Computed values

Within PET-MAD-S 1.6 (machine-learned potential), a neutral La-on-Y antisite (site 1 of 2) in LaY3Pd12 (P4/mmm) (32-atom cell, from the pure elements) is found to have a formation energy of 0.2 eV. A neutral F interstitial in BaCaTa2O6 (P4/mmm) (30-atom cell, from the pure elements) was studied in SevenNet-l3i5 (machine-learned potential), where its formation energy equals -2.5 eV. Within r2SCAN meta-GGA, the (110) surface of Sc2RuNi (P4/mmm) (13.5 Å film) is found to have an electronic density of states near the Fermi level (within about 0.2 eV) of 0.540 states/eV per atom. Ba3CaSe2Te2 (Cmmm) was studied in HSE06 hybrid DFT, where its mean bond length at the Te site for 6-fold coordination equals 3.355 angstrom. A manganese-on-copper substitution in CuHfInSe4 (Imma) (substituted fraction x = 1/4) was studied in WC (remark: doubtful: it includes the strain energy of another functional's geometry), where its substitution energy E_sub equals -0.2 eV. Ru2CoAl3 (P4/nmm) was studied in SevenNet-0 (machine-learned potential) (remark: without LO-TO splitting), where its maximum zone-center phonon frequency (no LO-TO splitting) equals 315 1/cm. A neutral hafnium vacancy in a sheet of Hf2S2Se4Zr (27 atoms/cell) was studied in HISS (remark: doubtful: the cell, or its vacuum, may be too small for this result), where its E_vac − E_CBM equals 6.4 eV. Within rev-vdW-DF2, a lithium-on-copper substitution in Al2CoCu (Fm-3m) (substituted fraction x = 1/8) (remark: doubtful: it includes the strain energy of another functional's geometry) is found to have a substitution energy E_sub of 0.0 eV. Within r2SCAN+D3(BJ), a neutral potassium vacancy (9-fold site) in As4K7Nb (Pmn2_1) (24 atoms/cell) is found to have a theoretical largest spacing between adjacent energy levels near the Fermi level of 1.346 eV and a theoretical occupied-unoccupied gap of 0.000 eV. When undoped As4K7Nb (Pmn21) is measured, the band gap is 1.8 eV. Within r2SCAN meta-GGA, a thin film exposing the (010) face of TaW3 (around 9 Å thick, {110} surface in the parent cubic setting, substitutional Nb on the outermost Ta sites) is found to have an electron work function of 4.7 eV. Within PET-OMat-S (machine-learned potential), the (0 1 0) facet of InN2Sc (Pmc2_1) (film thickness 12.2 Å) is found to have a specific surface energy of 1.3 J m-2. A neutral Mg-on-Al antisite in Mg2Ir5AlB2 (P4/mbm) (40-atom cell) was studied in DFT (PBEsol), where its electronic density of states near the Fermi level (within about 0.4 eV) equals 0.340 states/eV per atom. A lanthanum-on-strontium substitution in Ga4SrY (I-4m2) (substituted fraction x = 1/5) was studied in r2SCAN meta-GGA, where its unit-cell parameter a equals 4.265 angstrom, its unit cell dimension c equals 14.96 angstrom, its average distance from the impurity site to the 12 nearest atoms equals 3.262 angstrom and its per-atom volume change ΔV/V_0 equals -0.390 %. The (10-10) surface of Ra2SrPo3 (P-3m1) (4.4 Å film) was studied in HSE06 hybrid DFT, where its E_vac − E_CBM equals 4.0 eV. perovskite FeO3Sr was studied in r2SCAN meta-GGA, where its unit-cell parameter a equals 3.829 angstrom, its density equals 5.665 g/cm^3, its average nearest-neighbor distance equals 2.073 angstrom and its mean bond length at the Fe site for 6-fold coordination equals 1.914 angstrom. Measurements on it find a = 3.85 Å and a density of 5.488 g/cm³ (perovskite, from unit-cell volume). An aluminum-on-boron substitution in BCaNi4 (P6/mmm) (substituted fraction x = 1/6) was studied in r2SCAN meta-GGA, where its electronic density of states near the Fermi level (within about 0.4 eV) equals 0.827 states/eV per atom.